First-principles data

Q: What does LDA give for a neutral missing boron atom (3-fold site) in B2NP (space group P3m1, trigonal) (36-atom supercell, referenced to the pure elements) (remark: doubtful: it includes the strain energy of another functional's geometry)?
A: The formation energy is 0.40 eV.

Q: What does mBJ give for the neutral hydrogen interstitial in SnSi4Ge5 (space group I-4, tetragonal) (40-atom supercell)?
A: The computed widest gap near the Fermi level is 1.029 eV and the computed gap between filled and empty levels is 0.000 eV.

Task: estimate the PBEsol result for a slab cut parallel to the (10-10) plane of niobium nitride (NbN) (thickness of about 10 Å, with substitution of the outermost Nb by Zr).
Answer: mean distance to the nearest neighbour 2.166 Å, height between the outermost atoms 9.197 Å and distance from a replaced site to the nearest atom of the rest of the film 2.164 Å

Q: What does r2SCAN give for the (010) surface of HfZrTiN3 (space group Imm2) (9.0 Å film) (remark: doubtful)?
A: The density of states within about 0.2 eV of the Fermi level is 0.435 states/eV per atom.

Q: What does AM05 give for aluminum gallium oxide (AlGa3O6) (space group Cm, monoclinic)?
A: The computed band gap is 2.46 eV.
As measured, Al0.5Ga1.5O3 (alloy, monoclinic beta, C2/m) has a band gap of 5.15 eV (film, XPS energy loss onset).

Q: What does PBEsol give for the (010) facet of tungsten molybdenum silicide (W3MoSi8) (space group Cmmm, orthorhombic) (t_film = 11.7 Å)?
A: The density of states within about 0.2 eV of the Fermi level is 0.454 states/eV per atom.

Task: estimate the PBE+D3(BJ) result for an atomically thin sheet of Sn3GeS4Se4 (space group P3m1, trigonal) (layer count 2) (remark: doubtful).
Answer: hole mass (harmonic mean over directions) 0.405 m_e

Q: What does PBEsol give for substitutional phosphorus on the sulfur site (next to 2 Ag, 1 As and 1 Hg) in AgHgAsS3 (space group Cc, monoclinic) (16.7% P substitution)?
A: The lattice constant a is 6.434 Å, the lattice constant b is 11.39 Å, the lattice constant c is 7.725 Å, the mean distance from the doped site to its 4 nearest neighbours is 2.412 Å and the change in volume per atom is -0.922 %.

Task: estimate the PBEsol result for β-Nb2C (space group P-31m, trigonal).
Answer: density 7.998 g/cm³, mean distance to the nearest neighbour 2.168 Å, lattice constant a 5.378 Å, lattice constant c 4.919 Å and mean distance from C to its 6 nearest neighbours 2.174 Å
When it is measured, a = 5.417, c = 4.972 Å (hexagonal). When Nb2C (Mo2C type, hexagonal, P63/mmc) is measured, the density is 7.85 g/cm³ (calculated from the lattice).

Q: What does rev-vdW-DF2 give for a neutral Se vacancy (site 3 of 4) in TaW2MoSe8 (space group Pmm2) (24-atom cell)?
A: The density of states within about 0.4 eV of the Fermi level is 0.188 states/eV per atom.

Q: What does PBEsol give for Al2GaP2As (space group P3m1, trigonal)?
A: The volume is 21.1 Å³/atom.

Task: estimate the LDA result for an atomically thin sheet of PtSSe (space group P2_1/m, monoclinic) (layer count 2).
Answer: ionization potential 5.25 eV